the Pd-Au-Sn compound PdAuSn (space group I4mm) was studied in AM05, where its density of states within about 0.2 eV of the Fermi level equals 0.342 states/eV per atom.

TiRuAl2 (space group Fm-3m) was studied in DFT-PBEsol (remark: without LO-TO splitting), where its highest zone-center phonon equals 346 cm⁻¹.

Within HISS, the niobium gallium carbide Nb<sub>2</sub>GaC (space group R-3m) is found to have a calculated band gap of 0.00 eV.

the Ag-Ga-Al compound Ag<sub>2</sub>Ga<sub>3</sub>Al<sub>3</sub> (space group R32) was studied in PET-OMAD-S (machine-learned potential) (remark: without LO-TO splitting), where its highest zone-center phonon equals 328 cm⁻¹.

GaAlNP (space group P3m1) was studied in DFT-r2SCAN, where its volume equals 15.5 Å³ per atom.

Within TM, the Ag-Al compound AgAl<sub>7</sub> (space group C2/m) is found to have a calculated band gap of 0.00 eV.

the niobium titanium molybdenum sulfide NbTiMoS<sub>6</sub> (space group P3m1) was studied in r2SCAN+rVV10, where its volume equals 18.9 Å³ per atom.

Within DFT-r2SCAN, CsHO (space group Cmc2<sub>1</sub>) ((001)-plane biaxial strain: +3%, cell clamped out of plane) (remark: without LO-TO splitting) is found to have a highest zone-center phonon of 3670 cm⁻¹.

As measured, unstrained VO2 (Pnma) has a volume of 11.21 Å³/atom (diffraction). paramontroseite VO<sub>2</sub> (+2% isotropic strain within the (001) plane) was studied in DFT-HSE06, where its volume equals 10.9 Å³ per atom.

the Ca-La-Pd-Zn compound CaLaPdZn<sub>2</sub> (space group Imm2) (+1.2% isotropic strain within the (100) plane) was studied in MGGAC, where its density of states within about 0.2 eV of the Fermi level equals 0.697 states/eV per atom.

the lithium scandium gallium telluride Li<sub>2</sub>ScGaTe<sub>4</sub> (space group I-4) was studied in DFT-r2SCAN (remark: without LO-TO splitting), where its highest zone-center phonon equals 298 cm⁻¹.

the silver lithium lanthanum phosphide AgLi<sub>2</sub>LaP<sub>2</sub> (space group P-3m1) was studied in DFT-HSE06, where its calculated smallest direct gap equals 0.903 eV.

Within DFT-r2SCAN, MgLuAu2Zn2 (space group P-3m1) is found to have a resistivity times mean free path, ρλ (along c) of 12.23 10⁻¹⁶ Ω m².

Cs<sub>2</sub>MnI<sub>5</sub>Br (space group I4mm) was studied in MS-PBEl, where its volume equals 47.5 Å³ per atom.

Within DFT-HSE06, Cu<sub>3</sub>PS<sub>4</sub> (space group Pmn2<sub>1</sub>) (-1.6% isotropic strain within the (001) plane) is found to have a calculated smallest direct gap of 2.538 eV.

Within MACE-MPA-0 (machine-learned potential), the strontium silver oxide SrAgO<sub>2</sub> (space group P4/mmm) is found to have a volume of 15.3 Å³ per atom.

Within r2SCAN+SOC, the Sr-Al-Au compound Sr<sub>2</sub>AlAu (space group Amm2) is found to have a calculated band gap of 0.00 eV.

Within DFT-r2SCAN, InAl6Sb3As4 (space group C2/m) (at 8 GPa) is found to have a volume of 19.3 Å³ per atom.

alpha-O was studied in r2SCAN+D3(BJ), where its largest spin moment on one atom equals 0.832 μB.

Within MACE-MPA-0 (machine-learned potential), HfZr2C (space group Cmmm) is found to have a volume of 18.4 Å³ per atom.

AlGa3P2Sb2 (space group C2) (-2% biaxial strain in the (100) plane) was studied in PET-OMAD-S (machine-learned potential), where its volume equals 23.4 Å³ per atom.

Within DFT-r2SCAN, the scandium indium yttrium nitride ScInY<sub>2</sub>N<sub>4</sub> (space group Cm) is found to have a density of 6.091 g/cm³, a mean distance to the nearest neighbour of 2.318 Å, a lattice constant a of 11.11 Å, a lattice constant b of 3.366 Å, a lattice constant c of 5.818 Å and a β of the conventional cell of 99.36 °.

AlPS<sub>4</sub> (space group I-4) (+0.5% isotropic strain within the (001) plane) was studied in DFT (LDA), where its energy relative to the unstrained cell equals 0.070 meV/atom and its mean in-plane stress, positive in tension equals 0.102 GPa.

Within DFT-HSE06, Ga4Al2P3As3 (space group P-4m2) is found to have a calculated smallest direct gap of 2.133 eV.